Calculated properties

AM05 gives a neutral Se-on-S antisite defect (SeS) (site 4 of 5) in CdZn<sub>5</sub>S<sub>5</sub>Se in Cm (36-atom cell, from the pure elements) (remark: doubtful: it includes the strain energy of another functional's geometry) an energy of formation of 0.20 eV. rVV10 predicts that a neutral I vacancy defect (VI) (site 2 of 2) in NbCl<sub>2</sub>I<sub>2</sub> in Immm (40-atom cell) has a computed maximum bandgap in the neighbourhood of the Fermi energy of 0.780 eV and a computed E<sub>LUMO</sub> − E<sub>HOMO</sub> of 0.000 eV. BEEF-vdW gives Re at the Pt position (RePt) (site 2 of 3) in platinum monosulfide (PtS) in P4<sub>2</sub>/m (1 in 16) a total spin moment per cell of 0.999 Bohr magnetons and a highest spin magnetic moment among all atomic sites of 0.736 Bohr magnetons. HSE predicts that the Y<sub>3</sub>ZnGa<sub>2</sub>(10-10) surface in P-3m1 (8.6 Å film) (remark: doubtful: it includes the strain energy of another functional's geometry) has an E<sub>surf</sub> of 1.21 J/m2. GGA-PBEsol gives Ba at the La position (BaLa) (next to 10 Ge and 2 Pt) in La<sub>2</sub>PtGe<sub>3</sub> in Pmm2 (1 in 8) a near-Fermi-level density of states (DOS, window half-width ≈ 0.4 eV) of 0.474 states/eV per atom. GGA-PBEsol gives a neutral I vacancy defect (VI) in K<sub>2</sub>FeO<sub>6</sub>I in Fm-3m (40-atom cell, from the pure elements) (remark: not the ground state) an energy of formation of 5.12 eV. r²SCAN gives the Ti<sub>5</sub>WRu<sub>6</sub>(001) surface in Immm (19.4 Å film) a work function of 4.55 eV. HSE12 predicts that a sheet of HfS2 in R-3m (1 layer) has a computed band gap of 2.42 eV. Measurements on bulk HfS2 (CdI2-type layered hexagonal, P-3m1) find a band gap of 2.01 eV (single crystal, 300 K, optical absorption). HSE gives CuGaCl<sub>2</sub>I<sub>2</sub> in P1 a computed maximum bandgap in the neighbourhood of the Fermi energy of 3.570 eV and a computed E<sub>LUMO</sub> − E<sub>HOMO</sub> of 3.570 eV. r²SCAN predicts that a neutral Te vacancy defect (VTe) (site 3 of 3) in Sc<sub>5</sub>SbTe<sub>5</sub> in P-1 (33-atom cell) has an average displacement of first-nearest-neighbor atoms away from the defect site of 0.029 Å and a maximum displacement of a host atom from its unrelaxed position of 0.087 Å. r2SCAN-L gives Ag at the Ru position (AgRu) in CaRuRhC<sub>2</sub> in I-4m2 (1 in 5) a near-Fermi-level density of states (DOS, window half-width ≈ 0.4 eV) of 0.312 states/eV per atom. HSE predicts that the ZrV<sub>4</sub>Ru<sub>5</sub>(110) surface in P4/mmm (8.4 Å film) has a computed band gap of 0.00 eV. GGA-PBEsol gives Nb<sub>3</sub>ZnMg<sub>2</sub> in P4/mmm a mean atomic volume of 17.5 Å^3/atom. GGA-PBEsol gives TiNbWRu in Pmmm a near-Fermi-level density of states (DOS, window half-width ≈ 0.4 eV) of 0.611 states/eV per atom. r²SCAN predicts that a neutral Hf vacancy defect (VHf) (site 1 of 2) in a sheet of Hf<sub>3</sub>PtS<sub>8</sub> (36-atom cell) has an electron affinity of 4.95 eV. GGA-PBEsol gives a nanosheet of VTeSe<sub>4</sub> an ionization energy of 5.00 eV.